SevenNet-0 (machine-learned potential) run on trigonal Ni2AgCu2In (#156) finished: bulk modulus = 129 GPa
r²SCAN run on CaH2 (Fm-3m), +0.5% biaxial strain in the (001) plane finished: volume = 13.4 Å³ per atom [experiment: unstrained CaH2 (Pnma): volume 11.98 Å³/atom (diffraction)]
AM05 run on tetragonal BaVO2H (#123) finished: net magnetic moment = 0.37 μB per atom
r²SCAN run on trigonal VMoSiC3 (#156) finished: density of states within about 0.2 eV of the Fermi level = 0.460 states/eV per atom